At the vdW-DF-cx level, PbZnO$_{2}$ (space group P4mm, no. 99) (uniaxially strained by -0.8% along [110]) (remark: doubtful: it relaxed to a cell whose proportions differ from the given one's by over 8%) shows an energy relative to the unstrained cell of 0.554 meV/atom and a uniaxial stress, positive in tension of -1.496 GPa.
At the DFT-LDA level, a 2D slab of HgBr$_{2}$ shows an ionization potential of 6.99 eV.
According to rigid-ion Morse (force field), ZnMg$_{5}$O$_{6}$ (space group Amm2, no. 38) has a volume of 11.2 Å³/atom.
At the GGA-PBEsol level, TaOsAgZn (space group P4mm) (at 8 GPa) shows a lattice constant a of 3.280 Å, a lattice constant c of 5.551 Å, a density of 15.14 g/cm³ and a mean distance to the nearest neighbour of 2.536 Å.
At the DFT-LDA level, PbSiF$_{6}$ (space group R-3, no. 148) (biaxially strained by +1% in the (10-10) plane, cell otherwise fixed) shows an electron effective mass of 0.85 m_e.
According to GGA-PBEsol, Al5P2As3 (space group Imm2) (on the lattice of Ga5P2As3) (remark: doubtful) has an electron effective mass of 0.33 m_e.
According to PET-OMAD-S (machine-learned potential), WZ InAs (uniaxially strained by +2% along [1-100]) (remark: without LO-TO splitting) has a highest zone-center phonon of 206 cm-1. Experimentally, InAs (P63mc) has a highest zone-centre phonon of 217.2 cm⁻¹ (nanostructure, 78 K, Raman scattering).
At the r²SCAN level, RuTiO$_{3}$ (space group R3c, no. 161) (-1% (0001) biaxial strain) shows an energy relative to the unstrained cell of 1.224 meV/atom and a mean in-plane stress, positive in tension of -1.758 GPa.
According to rigid-ion Morse (force field), ferroelectric orthorhombic ZrO$_{2}$ (biaxially strained by -3% in the (001) plane, cell otherwise fixed) has an energy relative to the unstrained cell of 50.22 meV/atom and a mean in-plane stress, positive in tension of -25.27 GPa.
According to PBE0@PBE, PbHfSr$_{2}$O$_{6}$ (space group Fm-3m, no. 225) (under 1.5 GPa pressure) has a theoretical band gap of 5.13 eV.
At the GGA-PBE level, NbBiLi$_{2}$O$_{6}$ (space group R3, no. 146) (+2% (10-10) biaxial strain) (remark: doubtful) shows a hole mass (harmonic mean over directions) of 3.344 m_e.
According to PET-OMAD-S (machine-learned potential), YSb (space group Fm-3m) (on the lattice of ScSb) (remark: without LO-TO splitting) has a highest zone-center phonon of 215 cm-1.
According to r²SCAN, SnPb3Se2Te2 (space group C2/m) has a formation energy of -0.51 eV/atom.
According to HSE, GeSb$_{2}$S$_{4}$ (space group R3m, no. 160) (remark: doubtful: the step to a band edge, which was taken from another method's bands, may not hold here) has a theoretical band gap of 0.28 eV.
According to PBE+D3(BJ), Mo$_{2}$TiWTe$_{8}$ (space group Pm, no. 6) has a lattice constant a of 6.413 Å, a lattice constant b of 3.463 Å, a lattice constant c of 13.11 Å, a density of 8.258 g/cm³, a mean distance to the nearest neighbour of 2.733 Å and a β of the conventional cell of 94.14 °.
According to DFT-LDA, In2B2PAs3 (space group R3m) has a volume of 19.2 Å³/atom.
According to GGA-PBEsol, NbVC (space group P3m1) (+3% biaxial strain in the (11-20) plane) has a lattice constant a of 3.054 Å, a lattice constant c of 4.860 Å, a density of 6.752 g/cm³, a mean distance to the nearest neighbour of 2.077 Å, a shortest distance from C to its first shell of neighbours of 2.028 Å and a longest distance from C to its first shell of neighbours of 2.215 Å.
At the r²SCAN level, TiHf$_{3}$O$_{8}$ (space group I-42m, no. 121) (uniaxially strained by -2.4% along [110]) (remark: doubtful) shows an electron effective mass of 2.76 m_e.
At the GW (G0W0@PBEsol) level, NbTaLi$_{2}$O$_{6}$ (space group Amm2, no. 38) shows a theoretical smallest direct gap of 5.721 eV.
At the r²SCAN level, WMg$_{6}$SeO$_{12}$ (space group R-3, no. 148) shows an electron effective mass of 0.83 m_e.
According to GGA-PBEsol, ZnCd$_{2}$S$_{2}$Se (space group Imm2, no. 44) (uniaxially strained by +3% along [100]) has a hole mass (harmonic mean over directions) of 0.279 m_e, an energy relative to the unstrained cell of 3.506 meV/atom and a uniaxial stress, positive in tension of 1.663 GPa.
According to PBE+D3(BJ), BiTe (space group P6$_{3}$/mmc, no. 194) (B4-type starting model) has a formation energy of 0.17 eV/atom. When BiTe (P-3m1) is measured, the formation enthalpy is -34 kJ/mol (298 K, EMF of concentration cells).
At the GGA-PBEsol level, HfTaSi (space group Ima2) (on the lattice of HfWSi) shows a density of states within about 0.2 eV of the Fermi level of 0.508 states/eV per atom, a Drude plasma energy (mean over directions) of 4.171 eV and a resistivity times mean free path, ρλ (mean over directions) of 13.22 10⁻¹⁶ Ω m².
According to PW91, Li$_{6}$NBr$_{3}$ (space group I4/m, no. 87) (uniaxially strained by -1.5% along [100]) has a theoretical band gap of 2.22 eV.